First-principles data

compound	symmetry	system	functional	remark	calculated band gap Eg [eV]	lab value
Br1 Cl1 H2 K4	P2/m, No. 10	-1.5% biaxial strain in the (001) plane	DD-RSH-CAM	-	6.6	-
Hg2 Mg1 S1 Se2	Cmc21, No. 36	-	rev-vdW-DF2	-	0.3	-
Al2 Ca1 La1 Si2	P-3m1, No. 164	-	TM	-	0.0	-
Ba1 Cu2 Mg2	I4/mmm, No. 139	+0.75% uniaxial strain along [001]	HSE06	-	0.0	-
Ba2 O4 V1	I4/mmm, No. 139	+1% biaxial strain in the (100) plane	vdW-DF2	-	0.0	-
Ag2 S4 Si1 Zn1	I-4, No. 82	+1.6% uniaxial strain along [110], other dimensions held	HSE06	-	2.7	unstrained Ag2 S4 Si1 Zn1 (Pc): optical gap 3.28 eV (at an unstated temperature, by diffuse reflectance spectroscopy)
Bi1 Li1 Te2	R-3m, No. 166	-	LDA	-	1.0	-
Ag1 Au1 Br6	R-3, No. 148	-	WC	doubtful: it relaxed to a cell whose proportions differ from the given one's by over 8%	0.0	-